DFT results

r²SCAN+SOC predicts that the point defect In_Al in TiSi2-type RuAl2 (on 1 of 32 sublattice sites) (remark: doubtful: it includes the strain energy of another functional's geometry) has a substitution energy E_sub of 1.66 eV.

PBEsol gives a monoclinic BaNb2O6(1 1 0) slab in C2/m, no. 12 (10.8-Å-thick slab) a theoretical min. direct gap of 3.756 eV. In experiments on bulk BaNb2O6 (C2221), the band gap is 3.84 eV (powder, diffuse reflectance).

r2SCAN gives a tetragonal Zr2Pd2AlSb(1 1 0) slab in I-42d, no. 122 (6.6-Å-thick slab) a work function of 3.87 eV.

r2SCAN predicts that a tetragonal Pd7InSb2(1 0 0) slab in I4/mmm, no. 139 (8.0-Å-thick slab) has a DOS within ~0.2 eV of EF of 0.442 states/eV per atom.

LDA gives the neutral point defect V_Sc (next to 1 S and 5 Se) in monoclinic Sc4SSe5 in C2/m, no. 12 (30-atom supercell, referenced to the pure elements) (remark: doubtful: it includes the strain energy of another functional's geometry) a defect formation energy of 5.84 eV.

r2SCAN predicts that the point defect Cd_In (next to 1 P and 3 Sb) in rhombohedral In2Al3P3Sb2 in R3m, no. 160 (on 1 of 8 sublattice sites) (remark: doubtful: the moment doesn't fit the electron count, so bands are partly filled on this k-mesh) has a total magnetization of the cell of 0.556 μB and a maximum atom-resolved spin moment of 0.078 μB.

r2SCAN predicts that a neutral Ge vacancy (next to 3 Si and 1 Sn) in GeSiCSn in Pm (32-atom cell, from the pure elements) has a defect formation energy of 1.84 eV.

HSE06 gives the point defect Pd_Cr in L12 CrPt3 in Pm-3m, no. 221 (12.5% Pd-doped) a DOS within ~0.4 eV of EF of 0.840 states/eV per atom, an electron spin polarization in an energy window around EF of 21.30 %, a total magnetization of the cell of 25.28 μB and a maximum atom-resolved spin moment of 3.516 μB.

r²SCAN+rVV10 predicts that the neutral point defect V_La in orthorhombic perovskite LaMnO3 (40 atoms per supercell) has a theoretical maximum gap around the Fermi energy of 0.242 eV and a theoretical occupied-unoccupied gap of 0.000 eV. When undoped LaMnO3 (orthorhombic perovskite, Pnma) is measured, the band gap is 1.3 eV.

LDA gives InSb-IV in Cmcm a DOS within ~0.4 eV of EF of 0.383 states/eV per atom.

r2SCAN predicts that a neutral Sn vacancy in Mg3Ir2RhSn3 in P-62m (27-atom cell) has a DOS within ~0.4 eV of EF of 0.454 states/eV per atom.

HSE06 gives orthorhombic Mg2ZnO3 in Ama2, no. 40 a volume per atom of 14.5 Å³/atom.

MACE-MPA-0 (machine-learned potential) predicts that the point defect Ni_Co in tetragonal CoPtPdCu in P4mm, no. 99 (on 1 of 8 sublattice sites) has a substitution energy E_sub of -0.02 eV.

r2SCAN predicts that a rhombohedral YSc2Pd4In(10-10) slab in R-3m, no. 166 (6.7-Å-thick slab) has a mean NN distance of 2.722 angstrom, a film thickness (nucleus to nucleus) of 5.698 angstrom and a minimum nearest-neighbour distance of 2.601 angstrom.

HSE06 predicts that the point defect Ca_In in delafossite CuInO2 (on 1 of 7 sublattice sites) has a theoretical maximum gap around the Fermi energy of 1.331 eV, a theoretical occupied-unoccupied gap of 0.000 eV, a total magnetization of the cell of 1 μB and a maximum atom-resolved spin moment of 0.188 μB.

PBEsol predicts that an orthorhombic Ru2CuAl3(0 1 0) slab in Cmmm, no. 65 (12.5-Å-thick slab) has a work function of 4.83 eV.

LDA gives a tetragonal Mn2Hg5(1 0 0) slab in P4/mbm, no. 127 (14.6-Å-thick slab) a net magnetization of 1.11 μ_B/atom.

HSE06 gives Sn substituting for Nb (6-fold site) in Ba2Nb2O7 in Cmc21 (1 in 8) a theoretical maximum gap around the Fermi energy of 1.871 eV, a theoretical occupied-unoccupied gap of 1.871 eV, a total magnetization of the cell of 1 μB and a maximum atom-resolved spin moment of 0.552 μB.

PET-OMAD-S (machine-learned potential) gives a neutral In vacancy in In2BiTe in R-3m (28-atom cell, from the pure elements) a defect formation energy of 0.43 eV.

PET-OMAD-S (machine-learned potential) gives a monoclinic InGa2Al3P6(1 0 0) slab in C2, no. 5 (17.6-Å-thick slab) a surface energy γ of 0.92 J/m2.

rev-vdW-DF2 predicts that Te6AsP7 in Pm has an average distance d_avg from As to the 3 nearest atoms of 2.592 angstrom and an average distance d_avg from P to the 3 nearest atoms of 2.591 angstrom.

OFR2 gives the neutral point defect Rh_In (site 2 of 2) in tetragonal RhPt12In3 in P4/mmm, no. 123 (32-atom supercell, referenced to the pure elements) (remark: doubtful: it includes the strain energy of another functional's geometry) a defect formation energy of 1.69 eV.

HSE06 predicts that a tetragonal Fr2WOCl5(1 0 0) slab in I4mm, no. 107 (7.1-Å-thick slab) has a theoretical bandgap of 0.00 eV.

rev-vdW-DF2 gives Zn substituting for Al (11-fold site) in Pt2Al3 in P-3m1 (1 in 27) a DOS within ~0.4 eV of EF of 0.200 states/eV per atom.